IrCuAl in F-43m; r²SCAN; E_form: 0.0 eV per atom
TiZrSi₂ in Pmc2₁, #26; PET-OMAD-S (machine-learned potential); E_form: -0.9 eV per atom
GeSi5N8 in Pm; PET-MAD-S 1.6 (machine-learned potential); E_form: -1.1 eV per atom
CsRbGe2Br6 in P4/mmm; vdW-DF-cx (remark: doubtful: it includes the strain energy of another functional's geometry); E_form: -1.4 eV per atom
PbGeSeTe in R3m, #160; GGA-PBEsol; E_form: -0.3 eV per atom
CrMnTe2 in R3m; BLYP; E_form: -0.1 eV per atom
TaHfC₂ in R3̄m, #166; GGA-PBEsol; E_form: -0.9 eV per atom
TiV2NbO8 in Immm; optB88-vdW; E_form: -2.9 eV per atom
In2GaAlSe6 in Cm; SevenNet-0 (machine-learned potential); E_form: -0.6 eV per atom
Pb₃La₄ in I4̄3d, #220; PET-OMat-S (machine-learned potential); E_form: -0.6 eV per atom; vs experimental value: formation enthalpy = -489 kJ/mol (give or take 0.022, at 300 K, by direct isoperibol calorimetry)
InSc₂YN₄ in R3̄m, #166; GGA-PBEsol; E_form: -1.4 eV per atom
Ge₂S₃Se in P3m1, #156; PET-OMat-S (machine-learned potential) (remark: doubtful: it includes the strain energy of another functional's geometry); E_form: -0.2 eV per atom